At the mBJ level, As1 Cl1 Mg1 O4 Pb1 in C2/c (remark: doubtful) shows an electron effective mass of 2.48 mₑ. According to GFN1-xTB (tight binding), magnesium substituting for silicon (site 3 of 7) in Ge1 Si7 in Cm (dopant: Mg, 14.3%) has a calculated E_gap (HOMO-LUMO) of 0.000 eV. According to PET-MAD-S 1.6 (machine-learned potential), Nb1 Si1 Ti1 in P-62m has a bulk modulus of 165 GPa. At the mBEEF level, the (0 0 1) facet of Mo1 Pt1 Ti3 in Cmcm (8.8 Å thick) (remark: doubtful: it includes the strain energy of another functional's geometry) shows a γ_surf of 2.20 J m-2. According to vdW-DF3-opt2, neutral titanium on the palladium site (site 3 of 5) in Pd14 Sn1 Ti1 in P4/mmm (32-atom supercell, elemental reference states) (remark: doubtful: it includes the strain energy of another functional's geometry) has a formation enthalpy of -2.43 eV. According to PBEsol, a neutral vacant rubidium site in Ag1 Cs1 Rb1 Sb1 in P21/m (32-atom simulation cell) has a calculated largest spacing between adjacent energy levels near the Fermi level of 1.091 eV and a calculated E_gap (HOMO-LUMO) of 0.000 eV. At the r2SCAN level, a neutral vacant germanium site in Ge2 P1 S3 Sc6 in C2/m (36-atom supercell, elemental reference states) shows a formation enthalpy of 2.16 eV. At the PBEsol level, cubic spinel ZnV2O4 (remark: not the ground state) shows a unit cell dimension a of 8.323 angstrom. When it is measured, a = 8.39 Å (spinel structure). At the HISS level, cadmium substituting for indium (4-fold site) in In5 S8 in I-4m2 (substituted fraction x = 1/10) shows a density of electronic states g(E) within roughly 0.4 eV on either side of the Fermi level of 0.718 states/eV per atom. At the HSE06 level, a neutral vacant tin site in C2 In1 Sn1 Ti4 in P-6m2 (32-atom supercell, elemental reference states) (remark: doubtful: it includes the strain energy of another functional's geometry) shows a formation enthalpy of 1.94 eV. According to r2SCAN, a neutral O interstitial in Ti5NbAl6 in Immm (36-atom cell, from the pure elements) has a formation enthalpy of -3.60 eV. At the HSE06 level, the (0 0 1) facet of Cu1 Ga1 O1 S1 in P21/c (14.7 Å thick) shows an electron affinity χ of 3.78 eV. According to PBEsol+SOC, a thin film exposing the (010) face of Ni2 Pt1 (approximately 11 Å thick) has a density of electronic states g(E) within roughly 0.2 eV on either side of the Fermi level of 1.547 states/eV per atom, a highest spin moment of any atom of 0.724 μB and a maximum absolute local orbital moment of 0.179 μB. According to PET-OMAD-S (machine-learned potential), Ba2Sr2SeTe3 in Cmmm has a formation energy per atom of -1.80 eV atom⁻¹. At the PBEsol level, Ge1 Hf2 Si1 in P4/mmm shows a volume of 19.1 Å^3/atom. According to r2SCAN, B4 Ca2 Ir5 in Fmmm has a unit cell dimension a of 5.497 angstrom, a cell parameter along the b axis of 9.820 angstrom and a cell parameter along the c axis of 11.27 angstrom. At the PET-OMAD-S (machine-learned potential) level, Au1 K1 Se1 in Cmcm shows a formation energy per atom of -0.66 eV atom⁻¹. According to r2SCAN, bismuth substituting for calcium in Ca2 O4 Sn1 in Pbam (substituted fraction x = 1/8) has a ΔE_sub of 6.77 eV. At the HSE06 level, the (10-10) facet of Al3 Ca3 Ir1 Si2 in P-62m (11.8 Å thick) (remark: doubtful: it includes the strain energy of another functional's geometry) shows a γ_surf of 1.07 J m-2. According to r2SCAN, karrooite (MgTi2O5) has a formation energy per atom of -3.32 eV atom⁻¹. Experiment gives it a formation enthalpy of -3.251 eV/atom (298 K, NIST-JANAF thermochemical tables). According to SevenNet-0 (machine-learned potential), Ca4YSe5 in I4/m has a lowest ω_opt(Γ) (< 0 if imaginary) of 68.55 cm-1. According to HSE06, the (1 0 0) facet of Si1 Ti1 in Cmmm (9.0 Å thick) (remark: doubtful: it includes the strain energy of another functional's geometry) has a γ_surf of 1.74 J m-2. According to r2SCAN, a neutral Ca-on-Zr antisite in CaZrF6 in Cmme (32-atom cell) (remark: doubtful: the cell's symmetry or starting geometry may have kept it from a lower structure) has a highest spin moment of any atom of 0.304 μB. According to HISS, Nb substituting for Zn in chalcopyrite ZnSiAs2 in I-42d (10% Nb) (remark: doubtful) has a calculated largest spacing between adjacent energy levels near the Fermi level of 0.796 eV. As measured, undoped ZnSiAs2 (chalcopyrite, I-42d) has a band gap of 1.7 eV (300 K, direct).